DFT results

PBE run on GdOI [#59] finished: volume = 31 Å³ per atom
r2SCAN+rVV10 run on Tl2Pt3Se4 [Fmmm] finished: volume = 24 Å³ per atom
r2SCAN+U run on CsMoCl3 [#15] finished: volume = 32 Å³ per atom
PBE run on CdS [Pm-3m] finished: volume = 20 Å³ per atom [expt.: CdS (F-43m): volume = 24.81 Å³/atom (diffraction)]
r2SCAN run on BaBe4O5 [#12] finished: volume = 9 Å³ per atom
r2SCAN run on Ba4CoO5 [#71] finished: volume = 19 Å³ per atom
r2SCAN run on CaH(BH4) [#156] finished: volume = 9 Å³ per atom
r2SCAN+U run on Ra3BaCo4O12 [#44] finished: volume = 14 Å³ per atom
r2SCAN+rVV10 run on Sr2ScO3I [#129] finished: volume = 19 Å³ per atom
r2SCAN run on Ca3Ni7Si2 [R-3m] finished: volume = 15 Å³ per atom
r2SCAN+rVV10 run on RbInSe2 (rubidium indium diselenide) [#122] finished: volume = 33 Å³ per atom [expt.: RbInSe2 (C2/c): volume = 32.77 Å³/atom (diffraction)]
r2SCAN run on Hf3Nb2Ga3B [#193] finished: volume = 17 Å³ per atom